DFT results

* pyrochlore Ca₂Ir₂O₇: r²SCAN largest atomic moment 0.19 μB, magnetisation 0.08 T, size of the spin polarisation at Fermi level 51 %, lead of parallel spins over the best other order 4 meV per magnetic atom
* monoclinic Cu₁₁O₁₂ (space group C2/m, no. 12): r²SCANh calculated least direct gap 0.95 eV, density 6.07 g/cm³, energy above competing phases 41 meV/atom
* double perovskite Sr₂CdTeO₆: r²SCAN density 6.16 g/cm³, energy above competing phases -31 meV/atom, cohesive energy 4.57 eV/atom
* Zn3MoN4 (space group I-42m): HSE volume 12 Å³ per atom; vs measured: Zn3MoN4 (Pmn21): volume = 12.33 Å³/atom (295 K, diffraction)
* cristobalite-type boron phosphate: r²SCAN formation energy -2.5 eV per atom
* cubic InGa₇As₈ (space group F4̄3m, no. 216): r²SCAN+rVV10 volume 23 Å³ per atom
* orthorhombic Mn₂GeO₆ (space group Cmmm, no. 65): r²SCAN density 5.57 g/cm³, energy above competing phases 2 meV/atom, cohesive energy 4.99 eV/atom
* Ni3In2Sb (space group P6/mmm): r²SCAN volume 17 Å³ per atom
* tetragonal KLiAl₂Si₂ (space group P4/nmm, no. 129): r²SCAN bulk modulus 30 GPa
* orthorhombic Pd₆AuAl (space group Cmcm, no. 63): r²SCAN density 11.91 g/cm³, energy above competing phases 2 meV/atom, cohesive energy 4.32 eV/atom, states at Fermi level 0.55 per eV per atom
* orthorhombic CoNiPt (space group Imm2, no. 44): r²SCAN calculated band gap 0.0 eV
* trigonal Pt₃CuAg₂ (space group P3̄1m, no. 162): r²SCAN bulk modulus 191 GPa
* tetragonal Ba₂ZnO₂Te (space group P4/mmm, no. 123): HSE magnetic moment 0.0 μB per atom
* monoclinic BaIn₄O₇(311̄) (space group C2/c, no. 15): r²SCAN ionization energy 5.8 eV
* tetragonal TlS (space group I4/mcm): HSE calculated least direct gap 1.48 eV, calculated band gap with spin-orbit coupling 1.04 eV; vs measured: band gap = 0.9 eV; TlS (α-NaFeO2 type, R-3m): optical gap = 1.0 eV (normal conditions, approximate, optical absorption)
* orthorhombic tin telluride (space group Pnma, no. 62): r²SCAN+rVV10 barrier to sliding 5.19 meV/Å², barrier to sliding, at the harder gap if there are two 5.19 meV/Å²
* HP-bismuth oxide(101̄0): the study of adsorption in HSE06+D4 (starting from r²SCAN's structures) adsorption energy of OH by HSE06+D4 1.44 eV
* tetragonal BaSm₂WON₄ (space group I4/mcm, no. 140): r²SCAN (remark: 4f levels left out) calculated band gap 1.5 eV
* monoclinic Ni₂PtSi₆ (space group C2/c, no. 15): r²SCAN volume 14 Å³ per atom
* Y17Zr20N40 (space group R3m): r²SCAN calculated band gap 0.0 eV
* cubic NaBaScMoO₆ (space group F4̄3m, no. 216): TASK calculated excess of the least direct gap over the band gap in TASK 0.03 eV
* orthorhombic SiAsS(100) (space group Pnna, no. 52), against: water: band alignment (HSE06, as a correction to r²SCAN+rVV10) margin for making hydrogen at pH 7 by HSE06 0.78 eV, margin for making oxygen at pH 7 by HSE06 1.01 eV, limiting margin for splitting neutral water by HSE06 at the most stable face 0.78 eV
* monoclinic HfGe₂MoTe₃O₂F₁₆ (space group C2, no. 5): HSE calculated least direct gap 2.78 eV
* tetragonal KBa₂VO₅ (space group I4/mcm, no. 140): r²SCAN volume 18 Å³ per atom